Simulation summary

LuHg8Ga (R-3m), compare: mixture by PBEsol => V_PBEsol 22.27 Å³/atom, energy of formation ΔEf (GGA-PBEsol) -0.109 eV/atom
ordered CaMg0.5Cd0.5 (P4/mmm), compare: mixture by PBEsol => V_PBEsol 28.27 Å³/atom, energy of formation ΔEf (GGA-PBEsol) -0.218 eV/atom
alpha-LaB3O6, compare: structure by PBEsol => V_PBEsol 10.43 Å³/atom, energy of formation ΔEf (GGA-PBEsol) -2.826 eV/atom [measured: volume 10.53 Å³/atom (diffraction)]
ordered Hf0.25Zr0.75 (Pm-3m), compare: mixture by PBEsol => V_PBEsol 22.07 Å³/atom, energy of formation ΔEf (GGA-PBEsol) 0.043 eV/atom
PtZnSi (F-43m), compare: structure by PBEsol => V_PBEsol 16.14 Å³/atom, energy of formation ΔEf (GGA-PBEsol) -0.443 eV/atom
Tm2Zn17 (R-3m), compare: elements by PBEsol (remark: 4f levels left out) => V_PBEsol 14.99 Å³/atom, energy of formation ΔEf (GGA-PBEsol) -0.240 eV/atom [measured: volume 15.91 Å³/atom (diffraction)]
SrCu2Si2 (I4/mmm), compare: mixture by PBEsol => V_PBEsol 16.82 Å³/atom, energy of formation ΔEf (GGA-PBEsol) -0.403 eV/atom [measured: volume 17.64 Å³/atom (diffraction)]
cotunnite-type CaF2, compare: structure by PBEsol => V_PBEsol 12.19 Å³/atom, energy of formation ΔEf (GGA-PBEsol) -3.912 eV/atom [measured: CaF2 (Fm-3m): volume 13.59 Å³/atom (diffraction); CaF2 (fluorite, Fm-3m): formation enthalpy -1228 kJ/mol, or -4.2425 eV/atom (298.15 K)]
Co2CrO6 (C2/m), compare: mixture by PBEsol => V_PBEsol 9.15 Å³/atom, energy of formation ΔEf (GGA-PBEsol) -1.347 eV/atom, maximum atomic moment m_max at the PBEsol level 1.26 Bohr magnetons
SrCu (P63/mmc), compare: elements by PBEsol => V_PBEsol 29.90 Å³/atom, energy of formation ΔEf (GGA-PBEsol) -0.065 eV/atom
CoP2 (Pnnm), compare: structure by PBEsol => V_PBEsol 12.65 Å³/atom, energy of formation ΔEf (GGA-PBEsol) -0.638 eV/atom
kagome metal KV3Sb5, compare: mixture by PBEsol => V_PBEsol 25.35 Å³/atom, energy of formation ΔEf (GGA-PBEsol) -0.244 eV/atom, maximum atomic moment m_max at the PBEsol level 0.00 Bohr magnetons
ScIr3B (Pm-3m), compare: mixture by PBEsol => V_PBEsol 13.78 Å³/atom, energy of formation ΔEf (GGA-PBEsol) -0.632 eV/atom [measured: volume 12.79 Å³/atom (diffraction)]
Ti3B2C2 (R-3m), compare: mixture by PBEsol => V_PBEsol 9.26 Å³/atom, energy of formation ΔEf (GGA-PBEsol) -0.997 eV/atom
Zr5Sb4 (P63/mcm), compare: mixture by PBEsol => V_PBEsol 21.52 Å³/atom, energy of formation ΔEf (GGA-PBEsol) -0.772 eV/atom
SrCu3Si (P4/nmm), compare: elements by PBEsol => V_PBEsol 17.09 Å³/atom, energy of formation ΔEf (GGA-PBEsol) -0.197 eV/atom